Simulation summary

DFT-r2SCAN run on GaCo6Mn5 (space group Cmmm, No. 65) finished: shear modulus = 121 GPa, Young's modulus = 303 GPa
DFT-r2SCAN run on KIO2F2 (space group Pca21, No. 29) finished: bulk modulus = 23 GPa
r2SCAN+U run on VCu3O6 (space group Cmc21, No. 36) finished: calculated least direct gap = 1.32 eV
DFT-r2SCAN run on Ca3AsN (space group Pnma) finished: density = 3.26 g/cm³, energy above competing phases = -132 meV/atom, cohesive energy = 4.08 eV/atom
DFT-HSE06 run on Cr5Ba5O14 (space group P-3m1, No. 164) finished: largest atomic moment = 2.38 μB, magnetisation = 0.00 T, lead of parallel spins over the best other order = -71 meV per magnetic atom [observed: ordered moment = 0.9 μB (5-layer polytype, for Cr, 5 K, neutron powder diffraction)]
diffusion Monte Carlo on cohesion (with LDA's fixed nodes, against r2SCAN) run on LiSiB (space group P63mc, No. 186) finished: correction by diffusion Monte Carlo to the cohesive energy = -0.08 eV per atom
DFT-r2SCAN run on chalcopyrite SnBeAs2 (space group I-42d, No. 122), (111) face (remark: may be polar) finished: surface energy = 0.9 J/m²
DFT-r2SCAN run on Ir2O5 (space group C2/c, No. 15) finished: net moment = 0.0 μB per atom
DFT-r2SCAN run on Cu4Lu4Rb2S9 (space group C2/m, No. 12), (101) face finished: surface energy = 0.6 J/m²
diffusion Monte Carlo on cohesion (with LDA's fixed nodes, against r2SCAN+rVV10) run on SiAsSe (space group C2/m, No. 12) finished: correction by diffusion Monte Carlo to the cohesive energy = -0.15 eV per atom
diffusion Monte Carlo on cohesion (with LDA's fixed nodes) run on tetragonal SrC2 finished: cohesive energy by diffusion Monte Carlo = 5.79 eV per atom
r2SCAN+rVV10 run on MgRbBr3 (space group P63/mmc, No. 194), (20-21) face finished: surface energy = 0.2 J/m²
diffusion Monte Carlo on cohesion (with LDA's fixed nodes, against r2SCAN) run on Cs2B6H6 (space group Fm-3m, No. 225) finished: correction by diffusion Monte Carlo to the cohesive energy = -0.04 eV per atom
DFT-r2SCAN run on Ti6PtSb (space group Pm-3), (210) surface finished: surface energy = 2.0 J/m²
DFT-r2SCAN run on Dy3CrS6 (space group Pnnm) (remark: 4f moments left out; the magnetic order is undecided) finished: largest atomic moment = 2.78 μB, magnetisation = 0.18 T, lead of parallel spins over the best other order = 0.0 meV per magnetic atom
DFT-r2SCAN run on Ni17Zr2 (space group P63/mmc, No. 194) finished: energy of formation = -0.2 eV per atom